Simulation summary

HSE06 hybrid DFT gives RuLa<sub>2</sub>LiO<sub>6</sub> (C2/m) (biaxial ε<sub>∥</sub> = -3.6%, (001) plane) a magnetic moment per atom of 0.30 μB/atom. r2SCAN meta-GGA predicts that Al<sub>2</sub>NiIr<sub>2</sub>CrTi<sub>2</sub> (P-4m2) (remark: doubtful) has a magnetic moment per atom of 0.12 μB/atom. GGA-PBEsol gives RhCaF<sub>6</sub> (R-3) a magnetic moment per atom of 0.12 μB/atom. r2SCAN meta-GGA predicts that MnK<sub>2</sub>Br<sub>4</sub> (I4/mmm) (remark: not the ground state) has a magnetic moment per atom of 0.71 μB/atom. HSE06 hybrid DFT gives Zr<sub>2</sub>Mn<sub>2</sub>CSi<sub>2</sub> (I4/mmm) (remark: doubtful: the run may have ended in a false, metastable or unconverged electronic or spin state) a magnetic moment per atom of 0.46 μB/atom. PBEsol+SOC gives CoAl2SO8 (Cmmm) a magnetic moment per atom of 0.08 μB/atom. r2SCAN meta-GGA predicts that Mn<sub>5</sub>B<sub>2</sub> (C2/c) (under uniaxial strain of +3% in the [010] direction, other dimensions fixed) has a magnetic moment per atom of 2.15 μB/atom. B1WC predicts that FeAlAg<sub>2</sub>Cl<sub>6</sub>I<sub>2</sub> (P1) (magnetic moments reversed on every other (010) plane) has a magnetic moment per atom of 0.00 μB/atom. r2SCAN meta-GGA predicts that TaVAu4Ni2 (C222) (on the lattice of TaVPt4Ni2) has a magnetic moment per atom of 0.34 μB/atom. v2-sregTM gives MnPt4Fe5 (P4/m) a magnetic moment per atom of 1.91 μB/atom. AM05 gives Pt<sub>2</sub>Co<sub>3</sub> (P-3m1) (biaxial ε<sub>∥</sub> = -0.75%, (0001) plane) a magnetic moment per atom of 1.08 μB/atom. r2SCAN meta-GGA predicts that Hg<sub>2</sub>Mn<sub>2</sub>MgTe<sub>5</sub> (Imm2) has a magnetic moment per atom of 1.00 μB/atom. TM predicts that V<sub>2</sub>TiWO<sub>8</sub> (Cm) has a magnetic moment per atom of 0.31 μB/atom. r²SCAN+D3(BJ) gives TiVSn2S8 (P-3m1) a magnetic moment per atom of 0.08 μB/atom. r2SCAN meta-GGA predicts that Mn7Pd9 (I4/mmm) (remark: not the ground state) has a magnetic moment per atom of 2.02 μB/atom. Measurements on unstrained Mn3Ge (D0_22, I4/mmm) find a saturation moment per atom of 0.23 μB (298 K, composition Mn3.4Ge). GGA-PBEsol gives hexagonal Mn<sub>3</sub>Ge (P6<sub>3</sub>/mmc) (uniaxial strain ∥ [0001]: +1.5%) a magnetic moment per atom of 1.12 μB/atom. r2SCAN meta-GGA gives PtFe<sub>2</sub> (C2/m) a magnetic moment per atom of 2.05 μB/atom. GGA-PBEsol predicts that GaFe<sub>7</sub> (I4/mmm) has a magnetic moment per atom of 1.93 μB/atom. Measurements on FeCl2 (R-3m) find a saturation moment per atom of 1.467 μB (single crystal, in a saturating field, 4.2 K, saturation magnetisation above the metamagnetic transition). optB88-vdW predicts that FeCl2 (R-3m) has a magnetic moment per atom of 1.33 μB/atom. In experiments on NbCo2Al (Fm-3m) at ambient pressure, the saturation moment per atom is 0.338 μB (at 4.2 or 5 K). HSE06 hybrid DFT gives Heusler NbCo2Al (Fm-3m) (at 4 GPa) a magnetic moment per atom of 0.50 μB/atom. LDA (VWN) predicts that B19 AuTi martensite (remark: doubtful: the smearing may have much effect on the result) has a magnetic moment per atom of 0.11 μB/atom. Experiment gives FeLaO3 (orthorhombic perovskite, Pnma) a saturation moment per atom of 0.0088 μB (single crystal, in a saturating field, weak ferromagnetic moment of canted antiferromagnet, bulk). PBEsol+U gives cubic FeLaO<sub>3</sub> (Pm-3m) a magnetic moment per atom of 0.99 μB/atom. PBEsol+SOC gives Al<sub>3</sub>Ag<sub>3</sub>Co<sub>2</sub> (P4/mmm) (pressurized to 2.5 GPa) a magnetic moment per atom of 0.10 μB/atom. In the lab, Co2TiGe (Fm-3m) shows a saturation moment per atom of 0.485 μB (L2_1). SOGGA predicts that L21 Co<sub>2</sub>TiGe has a magnetic moment per atom of 0.50 μB/atom. r2SCAN meta-GGA predicts that CrMgRbCl<sub>6</sub> (P312) (same cell size and shape as RbMgCrBr<sub>6</sub>) has a magnetic moment per atom of 0.33 μB/atom. PBE+U predicts that TlCo<sub>5</sub>F<sub>12</sub> (Cmmm) has a magnetic moment per atom of 0.14 μB/atom. GGA-PBEsol predicts that Mn2Ta2CSi2 (I4/mmm) has a magnetic moment per atom of 0.19 μB/atom. mTASK gives Ag3Co5 (Pmm2) a magnetic moment per atom of 1.24 μB/atom. In experiments on ReCrSr2O6 (Fm-3m), the saturation moment per atom is 0.129 μB (film, magnetometry). LAK predicts that cubic double perovskite ReCrSr<sub>2</sub>O<sub>6</sub> (remark: doubtful) has a magnetic moment per atom of 0.10 μB/atom. r2SCAN meta-GGA gives PuIn2 (Cmmm) (+1.5% biaxial strain in the (100) plane) (remark: not the ground state; doubtful: it relaxed to a cell whose proportions differ from the given one's by over 8%) a magnetic moment per atom of 0.00 μB/atom. GGA-PBEsol gives PtCo<sub>4</sub>Fe (P6/mmm) ([0001], [11-20] shear strain component = +4.5%) a magnetic moment per atom of 1.62 μB/atom. r2SCAN meta-GGA predicts that AlCo<sub>4</sub>Ti<sub>5</sub> (P4/mmm) (remark: doubtful: it relaxed to a cell whose proportions differ from the given one's by over 8%) has a magnetic moment per atom of 0.48 μB/atom.